Computed values

Crystal  Symmetry  Case  Method  Result  expt.
hexagonal-diamond germanium  P6$_3$/mmc  -  DFT-PBE  volume 23.9 Å³/atom  Ge (Fd-3m): volume 22.64 Å³/atom (298 K, diffraction)
HfSnO$_4$  Pmn2$_1$  pressure: 20 GPa  SCAN  mean electron effective mass 0.44 m_e  -
Sc$_4$CdPb  P$\bar{6}$m2  -  PET-MAD-S 1.6 (machine-learned potential)  volume 23.1 Å³/atom  -
KLiTa$_2$O$_6$  R32  pressure: 2 GPa  SevenNet-0 (machine-learned potential)  volume 12.2 Å³/atom  -
half-Heusler ScPdSb  -  (110) plane strained biaxially by +2.25%  DFT-PBEsol  energy relative to the unstrained cell 11.86 meV/atom; mean in-plane stress, positive in tension 4.001 GPa  -
AgYSi2O6  P4/mmm  at 4 GPa  HSE06@PBE  computed band gap 4.79 eV  -
GdRuCo3B  P6/mmm  -  PBE+U  largest spin moment on one atom 6.940 μB  -
WSnS$_3$Te  P3m1  -  PBE+D3(BJ)  formation energy -0.31 eV/atom  -
AlB3N4  C2/m  -  rVV10  computed band gap 2.67 eV  -
RuIrO4  P21/c  -3% biaxial strain in the (001) plane  DFT-r2SCAN  volume 9.3 Å³/atom  -
Mo2SeTe3  P3m1  -  GW (G₀W₀@PBE)  computed smallest direct gap 1.186 eV  -
Cs$_2$SrSnCl$_6$  P4/mmm  -  HSE06@PBE  computed band gap 2.13 eV  -